First-principles data

[rev-vdW-DF2] Mo2SSe2Te [Pm], -3% uniaxial strain along [010]: volume = 20.7 Å³/atom
[SevenNet-0 (machine-learned potential)] Pt3PdGe2Si2 [Pm], +2% biaxial strain in the (001) plane: volume = 16.4 Å³/atom
[SevenNet-0 (machine-learned potential)] NaBiTi2O6 [P4mm], at 2 GPa (remark: doubtful: it relaxed to a cell whose proportions differ from the given one's by over 8%): volume = 12.7 Å³/atom
[DFT-PBEsol] MnVSi2 [P21], -3.6% uniaxial strain along [010]: volume = 11.8 Å³/atom
[MACE-MPA-0 (machine-learned potential)] P2Se5 [Fdd2]: volume = 34.5 Å³/atom [lab value: P2Se5 (P21/c): volume 26.97 Å³/atom (295 K, diffraction)]
[DFT-PBEsol] TiTaC2 [R-3m]: volume = 10.5 Å³/atom
[PET-MAD-S 1.6 (machine-learned potential)] LaAl2Ge2 [P-3m1], +1.5% biaxial strain in the (0001) plane: volume = 22.8 Å³/atom [lab value: unstrained LaAl2Ge2 (P-3m1): volume 22.43 Å³/atom (diffraction)]
[MACE-MPA-0 (machine-learned potential)] orthorhombic tridymite (SiO2) [C2221], +2.4% uniaxial strain along [100]: volume = 16.3 Å³/atom [lab value: unstrained SiO2 (C2221): volume 15.08 Å³/atom (diffraction)]
[DFT-PBEsol] Zr2TiGeO8 [Cm]: volume = 13.1 Å³/atom
[PET-OMat-S (machine-learned potential)] SnSi2 [P6/mmm]: volume = 20.6 Å³/atom
[rev-vdW-DF2] ordered Ga0.5In0.5BN2 [P3m1]: volume = 10.2 Å³/atom
[rev-vdW-DF2] NiSe [P63mc]: volume = 18.6 Å³/atom [lab value: NiSe (P63/mmc): volume 15.55 Å³/atom (diffraction)]
[r²SCAN+rVV10] Sb2Sr2CaCu2O8 [I4/mmm]: volume = 14.0 Å³/atom
[DFT-PBEsol] ordered LiTa0.5Nb0.5O3 [R3], +4.5% uniaxial strain along [1-100]: volume = 10.8 Å³/atom
[DFT-PBEsol] In2Ga2Al3P7 [I-4m2], -1% uniaxial strain along [001]: volume = 21.6 Å³/atom
[DFT-PBEsol] ZrMoN2 [P-3m1]: volume = 10.8 Å³/atom
[DFT-PBE] Zr3Co2Ga6 [Pmmn]: volume = 16.3 Å³/atom
[DFT-PBE] Ca3CdF8 [Cmmm], -2% uniaxial strain along [001]: volume = 13.9 Å³/atom
[DFT-PBEsol] ordered Ga0.5Al1.5BAs3 [P31m]: volume = 19.5 Å³/atom
[PBE+D3(BJ)] TiCl4 [P2/c]: volume = 24.8 Å³/atom [lab value: TiCl4 (P21/c): volume 29.62 Å³/atom (150 K, diffraction)]
[PW91] ordered Ga0.5Al0.5N [P3m1], +0.75% biaxial strain in the (0001) plane: volume = 11.5 Å³/atom
[SevenNet-0 (machine-learned potential)] SmZnSi [P4/nmm]: volume = 20.3 Å³/atom
[DFT-PBEsol] Au4PbSiP2Bi2 [Amm2]: volume = 24.6 Å³/atom
[PET-OMat-S+D3(BJ) (machine-learned potential)] ordered Hg0.5Zn0.5F2 [I41/amd]: volume = 12.7 Å³/atom